MnFePd in Cm | DFT (PBE) | mean atomic volume: 13.2 Å^3/atom
Ba2FeSnO6 in P4/mmm, -2.25% uniaxial strain along [001], other dimensions held | DFT (PBEsol) (remark: doubtful) | DOS within ~0.2 eV of E<sub>F</sub>: 0.100 states/eV per atom | spin polarisation near the Fermi level: 0.60 %
Cr<sub>2</sub>NF<sub>2</sub>Cl in Pmmm | SevenNet-0 (machine-learned potential) | bulk modulus K: 96 GPa
gamma-VH2 in Fm-3m | DFT (PBE) | DOS within ~0.2 eV of E<sub>F</sub>: 0.484 states/eV per atom | average Fermi velocity: 3.368 10⁵ m/s | G<sub>Hill</sub>: 92.70 GPa | Young's modulus (Voigt–Reuss–Hill average): 236.5 GPa | elastic tensor component C<sub>11</sub>: 292.4 GPa | elastic tensor component C<sub>12</sub>: 117.2 GPa
Yb in Fm-3m | DFT (PBEsol) (remark: doubtful) | mean atomic volume: 36.9 Å^3/atom; vs experiment: volume = 41.28 Å³/atom (diffraction)
CoF<sub>3</sub> in R-3c | RPBE | DOS within ~0.2 eV of E<sub>F</sub>: 1.087 states/eV per atom | spin polarisation near the Fermi level: -81.44 % | largest single-site spin moment (m<sub>max</sub>): 3.082 μB; vs experiment: ordered moment = 4.4 μB (for Co, 4.2 K)
NbWS<sub>2</sub>Se<sub>2</sub>, nanosheet, -1.5% in-plane biaxial strain | r²SCAN+rVV10 (remark: doubtful) | workfunction: 5.92 eV
Bi3SbTe6 in Pm, -1.5% biaxial strain in the (001) plane | PBEsol+D3(BJ) (remark: doubtful: it includes the strain energy of another functional's geometry) | strain energy: -1.950 meV/atom